DFT results

La₁₀Ag₈ZnAu (space group #139)
functional: hybrid DFT (HSE06)
electronic DOS in a window of about ±0.4 eV centered on the Fermi energy: 0.777 states/eV per atom

NaIn₂Br₃ (space group #71)
functional: DFT (LDA)
hole conductivity effective mass (directional harmonic mean): 0.492 m_e

ZrTaBSn (space group P3m1), on the lattice of ZrTaCSn
functional: DFT (PBEsol)
electronic DOS in a window of about ±0.4 eV centered on the Fermi energy: 0.373 states/eV per atom

TiTaIrNi5 (space group Pmm2), -1.5% biaxial strain in the (010) plane, other dimensions held
functional: DFT (PBEsol)
calculated bandgap: 0.00 eV

Zr4SiC5 (space group R3m)
functional: rev-vdW-DF2
ΔH_f: 0.21 eV/atom

KZrCl3 (space group P63/mmc)
functional: DFT (PBEsol)
volume: 25.4 Å³/atom

CuBS₂ (space group #4), +1.5% uniaxial strain along [001]
functional: DFT (r2SCAN)
calculated direct gap E_g,dir: 1.336 eV
experimental value: CuBS2 (I-42d): optical gap = 3.61 eV (at an unstated temperature, by diffuse reflectance, on a powder)

TiSn₃SSe₇ (space group #156)
functional: N12
remark: doubtful: the gap is so narrow that the bands may be crossed or inverted
calculated bandgap: 0.08 eV

MoNi₇ (space group #187)
functional: HISS
C33: 418.5 GPa
C44: 58.13 GPa
Poisson's ratio from the Hill-averaged bulk and shear moduli: 0.349
polycrystalline P-wave velocity: 6.020 km/s
polycrystalline transverse sound velocity: 2.899 km/s
θ_D^el: 438.9 K

Ag₄Co₃IrTe₈ (space group #166), -3% biaxial strain in the (0001) plane
functional: MACE-MPA-0 (machine-learned potential)
volume: 24.5 Å³/atom

GaSe2 (space group P1)
functional: hybrid DFT (HSE06)
volume: 26.8 Å³/atom

Co2Pt2NiAl5 (space group Amm2), -1.2% uniaxial strain along [010]
functional: DFT (r2SCAN)
net magnetization: 0.19 Bohr magnetons per atom

MnIr₂Al₄ (space group #166)
functional: hybrid DFT (HSE06)
volume: 15.0 Å³/atom

Na₆Si₂O₇ (space group #13)
functional: DFT (PBEsol)
remark: doubtful
hole conductivity effective mass (directional harmonic mean): 6.615 m_e

FePd₂Pt₅ (space group #139), at 1.5 GPa
functional: DFT (LDA)
volume: 14.1 Å³/atom

Al₄CO₄ (space group #36), +1% uniaxial strain along [100], other dimensions held
functional: hybrid DFT (HSE06)
mean nearest-neighbour distance: 1.805 Å
shortest bond length from C to its first coordination sphere: 1.908 Å
largest C–ligand distance in the first coordination shell: 1.962 Å